Calculated properties

| formula | space group | system | functional | formation energy [eV per atom] | experimental value |
|---|---|---|---|---|---|
| Li4AgF5 | R-3m | - | r2SCAN+rVV10 | -2.78 | - |
| Heusler Pd2TiAl | - | - | PBE | -0.75 | - |
| tetragonal LiIrH8 | No. 82 | - | r2SCAN+D4 | -0.12 | - |
| orthorhombic potassium tetrafluoroborate (KBF4) | No. 40 | - | PBE | -3.02 | KBF4 (Pnma): formation enthalpy = -1884 kJ/mol (298 K, solution calorimetry in hydrofluoric acid) |
| triclinic Na2CuO3 | No. 2 | without spin polarization | r2SCAN | -1.14 | - |
| cubic Cs2CaFe(CN)6 | No. 225 | - | r2SCAN | -0.46 | - |
| rhombohedral Ca2BN2Cl | No. 166 | - | PBEsol | -1.58 | - |
| cubic Nb3B | No. 223 | - | r2SCAN | 0.19 | - |
| rhombohedral Mn2CoGa | No. 166 | - | r2SCAN | -0.18 | - |
| LiCaN2 | P63/mmc | - | PBE | -0.45 | - |
| PrCoO3 | P63mc | - | PBE | -2.09 | - |
| elpasolite cesium sodium lanthanum bromide | No. 225 | - | HSEsol | -2.03 | - |
| hexagonal V5Ga4 | No. 193 | - | PBE | -0.18 | - |
| B19 WIr | No. 51 | - | r2SCAN | -0.30 | - |
| tetragonal Bi2AlO4Br | No. 125 | - | r2SCAN+rVV10 | -1.88 | - |
| rhombohedral Co3PtO6 | No. 146 | - | r2SCAN+U | -1.03 | - |
| triclinic cadmium disulfate (CdS2O7) | No. 2 | - | r2SCAN | -1.41 | - |
| rhombohedral ordered Sn0.5Ge0.5Te | No. 160 | - | rev-vdW-DF2 | -0.20 | - |
| spinel nickel germanate | - | - | r2SCAN | -1.50 | - |
| rhombohedral LiHfNS | No. 166 | - | r2SCAN | -1.76 | - |
| monoclinic La2Mn2Si2C | No. 12 | - | PBE | -0.51 | - |
| NaFeS2 | I-42d | - | r2SCAN | -0.91 | - |
| Li2NbVO6 | C2 | no spin | r2SCAN+U | -2.56 | - |
| RbCuTe | P63/mmc | - | r2SCAN | -0.69 | - |